Calculated properties

In the lab, Si0.75Ge0.25 (diamond-type random alloy, Fd-3m) shows a highest zone-centre phonon of 502 cm⁻¹ (film, 300 K, Raman scattering). We ran PET-OMat-S (machine-learned potential) on GeSi$_3$ (P2$_1$/m, No. 11) (at 1.5 GPa) (remark: without LO-TO splitting) and found that its maximum zone-center phonon frequency (no LO-TO splitting) is 502 cm-1.
We ran CHGNet 0.3.0 (machine-learned potential) on FeSi-type RuSi (P213) (+1.5% biaxial strain in the (001) plane) (remark: without LO-TO splitting) and found that its maximum zone-center phonon frequency (no LO-TO splitting) is 190 cm-1.
When Hg$_4$SeTe$_3$ (P3m1, No. 156) is calculated with Stillinger-Weber (force field) (remark: without LO-TO splitting), the maximum zone-center phonon frequency (no LO-TO splitting) is 202 cm-1.
In experiments on unstrained AlAs (zinc blende, F-43m), the highest zone-centre phonon is 363 cm⁻¹ (Raman). When zinc-blende AlAs (-3% uniaxial strain along [111], other dimensions held) is calculated with DFT (PBE) (remark: without LO-TO splitting), the maximum zone-center phonon frequency (no LO-TO splitting) is 362 cm-1.
We ran DFT (PBEsol) on ZnMg$_2$O$_3$ (I4/mmm, No. 139) (-1.6% biaxial strain in the (001) plane) (remark: without LO-TO splitting) and found that its maximum zone-center phonon frequency (no LO-TO splitting) is 552 cm-1.
We ran PET-OMat-S (machine-learned potential) on Zn$_5$FeTe$_6$ (P3m1, No. 156) (remark: without LO-TO splitting) and found that its maximum zone-center phonon frequency (no LO-TO splitting) is 190 cm-1.
When HgGa2As2 (Cmmm) is calculated with PET-OMAD-S (machine-learned potential) (remark: without LO-TO splitting), the maximum zone-center phonon frequency (no LO-TO splitting) is 147 cm-1.
When GeSiO$_4$ (Cmmm, No. 65) is calculated with MACE-MPA-0 (machine-learned potential) (remark: without LO-TO splitting), the maximum zone-center phonon frequency (no LO-TO splitting) is 859 cm-1.
We ran CHGNet 0.3.0 (machine-learned potential) on a two-dimensional (2D) nanosheet of MoSSe (remark: without LO-TO splitting) and found that its maximum zone-center phonon frequency (no LO-TO splitting) is 409 cm-1.
We ran PET-OMat-S (machine-learned potential) on Cr$_2$WB$_3$ (Amm2, No. 38) (remark: without LO-TO splitting) and found that its maximum zone-center phonon frequency (no LO-TO splitting) is 856 cm-1.
When unstrained MoNa2O4 (cubic spinel, Fd-3m) is measured, the highest zone-centre phonon is 888 cm⁻¹ (powder, 300 K, Raman spectroscopy). We ran DFT (PBEsol) on cubic MoNa$_2$O$_4$ (+1% uniaxial strain along [001]) (remark: without LO-TO splitting) and found that its maximum zone-center phonon frequency (no LO-TO splitting) is 894 cm-1.
When Al$_4$Te$_2$SeS (P3m1, No. 156) (-0.8% biaxial strain in the (0001) plane) is calculated with PBE+D3(BJ) (remark: without LO-TO splitting), the maximum zone-center phonon frequency (no LO-TO splitting) is 459 cm-1.
We ran DFT (PBEsol) on SnTi$_2$CaO$_6$ (P4/mmm, No. 123) (remark: without LO-TO splitting) and found that its maximum zone-center phonon frequency (no LO-TO splitting) is 814 cm-1.
We ran DFT-LDA on NiCu2 (I4/mmm) (+1.6% biaxial strain in the (001) plane) (remark: without LO-TO splitting) and found that its maximum zone-center phonon frequency (no LO-TO splitting) is 268 cm-1.
We ran AM05 on In4Sb3P (P-43m) (remark: without LO-TO splitting) and found that its maximum zone-center phonon frequency (no LO-TO splitting) is 272 cm-1.
When InAuSn$_2$ (Fm$\bar{3}$m, No. 225) is calculated with DFT (PBE) (remark: without LO-TO splitting), the maximum zone-center phonon frequency (no LO-TO splitting) is 91 cm-1.
We ran DFT (PBE) on rock-salt ZrN (Fm$\bar{3}$m, No. 225) (+3% uniaxial strain along [111], other dimensions held) (remark: without LO-TO splitting) and found that its maximum zone-center phonon frequency (no LO-TO splitting) is 448 cm-1.
We ran PET-MAD-S 1.6+D3(BJ) (machine-learned potential) on InBNAs (P$\bar{6}$m2, No. 187) (remark: without LO-TO splitting) and found that its maximum zone-center phonon frequency (no LO-TO splitting) is 734 cm-1.
Measurements on unstrained VS2 (P-3m1) find a highest zone-centre phonon of 390 cm⁻¹ (powder, 5 K, far-infrared absorption in a CsI pellet). When 1T-VS$_2$ (on the lattice of TaS2) is calculated with PBE+D3(BJ) (remark: without LO-TO splitting), the maximum zone-center phonon frequency (no LO-TO splitting) is 366 cm-1.
When HgSr (Pm$\bar{3}$m, No. 221) is calculated with DFT (PBEsol) (remark: without LO-TO splitting), the maximum zone-center phonon frequency (no LO-TO splitting) is 90 cm-1.
We ran EAM (force field) on purple plague (Al$_2$Au) (+0.5% uniaxial strain along [111]) (remark: without LO-TO splitting) and found that its maximum zone-center phonon frequency (no LO-TO splitting) is 196 cm-1.
We ran MACE-MPA-0 (machine-learned potential) on Ti$_2$SnPbO$_6$ (P4/mmm, No. 123) (on the lattice of PbSnZr2O6) (remark: without LO-TO splitting) and found that its maximum zone-center phonon frequency (no LO-TO splitting) is 449 cm-1.
Measurements on InN (F-43m) find a highest zone-centre phonon of 457 cm⁻¹ (film, Raman scattering). We ran DFT (PBE) on hexagonal InN (-3% biaxial strain in the (10-10) plane, other dimensions held) (remark: without LO-TO splitting) and found that its maximum zone-center phonon frequency (no LO-TO splitting) is 582 cm-1.
We ran PBE+D3(BJ) on BiLiOS (P4/nmm) (remark: without LO-TO splitting) and found that its maximum zone-center phonon frequency (no LO-TO splitting) is 498 cm-1.